Calculated properties

When BeLiAs (P4/nmm) (biaxially strained by -3% in the (100) plane) is calculated with PBEsol, the volume is 13.4 Å³/atom. When unstrained BeLiAs (P4/nmm) is measured, the volume is 14.57 Å³/atom (diffraction). We ran HSE06 on Ti2TaAl5 (Pmm2) and found that its bulk modulus is 129 GPa. When Mg2AgAlSe4 (I-42m) (+0.8% biaxial strain in the (001) plane) is calculated with r2SCAN, the volume is 25.6 Å³/atom. We ran PBEsol on Fe3Ge (Pm-3m) (-1% uniaxial strain along [111]) and found that its lowest optical phonon at the zone centre (negative if imaginary) is 174.7 cm⁻¹. We ran r2SCAN+D3(BJ) on ZrHf2Se4Te2 (P3m1) and found that its volume is 27.1 Å³/atom. We ran r2SCAN+D3(BJ) on Ga2Ca2Se5 (P-3m1) and found that its formation energy is -1.36 eV/atom. When TlNaFr2F6 (Fm-3m) is calculated with LDA+SOC, the volume is 17.4 Å³/atom. We ran r2SCAN on Ti3TaAl4 (C2) and found that its computed band gap is 0.00 eV. We ran MACE-MPA-0 (machine-learned potential) on Ru2Ga3 (I4/mmm) (remark: without LO-TO splitting) and found that its highest zone-center phonon frequency is 212 cm-1. When InRu3Sc4 (P4/mmm) is calculated with PBEsol, the volume is 17.2 Å³/atom. When Ga2NAs (P3m1) is calculated with r2SCAN, the volume is 16.7 Å³/atom. When CGe (I2_12_12_1) is calculated with mBEEF, the density of states within about 0.2 eV of the Fermi level is 0.018 states/eV per atom. We ran HSE06 on InAl2Y3N6 (C2/m) (constrained to the Y3Sc2InN6 lattice) and found that its computed band gap is 2.13 eV. When Sr2TeI2 (P-3m1) (biaxially strained by +1% in the (0001) plane) is calculated with MS1, the computed smallest direct gap is 3.802 eV. We ran EAM (force field) on Ni3Au (Pm-3m) (remark: without LO-TO splitting) and found that its highest zone-center phonon frequency is 249 cm-1. When SnSi3Ge3C (Cm) is calculated with PBEsol, the longitudinal speed of sound in a polycrystal is 5.640 km/s, the transverse speed of sound in a polycrystal is 3.134 km/s and the elastic Debye temperature is 386.9 K. When Sc2PN (P4/mmm) (at 3 GPa) is calculated with PET-OMat-S (machine-learned potential) (remark: without LO-TO splitting), the highest zone-center phonon frequency is 436 cm-1. When Rh2O3(II)-type Ga2O3 (under uniaxial strain of +2% in the [001] direction, other dimensions fixed) is calculated with r2SCAN+rVV10, the energy relative to the unstrained cell is 4.465 meV/atom and the uniaxial stress, positive in tension is 7.414 GPa. We ran SCAN+rVV10 on SrClI (P4/nmm) and found that its computed band gap is 4.38 eV. When TlMgCsF4 (I4mm) is calculated with AK13, the mean electron effective mass is 0.81 m_e. When Cd2MgBa3O6 (C2) is calculated with HSE06, the volume is 18.6 Å³/atom. When Ga2MgO3Se (P1) is calculated with SevenNet-l3i5 (machine-learned potential), the formation energy is -1.69 eV/atom. When In2MgSe3S (P1) is calculated with PBEsol, the computed band gap is 1.37 eV. When Mo2C (R-3m) is calculated with r2SCAN, the phonon-limited resistivity at 300 K is 14.3 μΩ cm. Measurements on Mo2C (hexagonal, P63/mmc) find a resistivity of 57 μΩ cm.